DFT results

r²SCAN+D3(BJ) run on C4H9N7 [P2_1/m, no. 11], at 6 GPa finished: cell parameter a = 6.604 Å, unit cell dimension b = 5.827 Å, unit cell dimension c = 7.390 Å, mass density = 1.813 g/cm^3, avg. NN distance r_NN = 1.128 Å, shortest bond length from H to its first coordination sphere = 1.017 Å [measured: C4H9N7 (P21/m): a = 7.004, b = 7.018, c = 7.719 Å (single crystal, 273.15 K, single-crystal X-ray diffraction, on the paper's own axes)]
r²SCAN+rVV10 run on Cu2Ge [P4/nmm, no. 129] (remark: doubtful: it includes the strain energy of another functional's geometry) finished: E − E(Fm-3m) = -88.64 meV/atom
HSE06 run on HfCoGa2 [Cmcm], -1% biaxial strain in the (100) plane finished: DOS within ~0.2 eV of E_F = 0.342 states/eV per atom
PBEsol run on MnFeNi4 [Pmmm, no. 47] finished: net magnetization = 0.96 Bohr magnetons per atom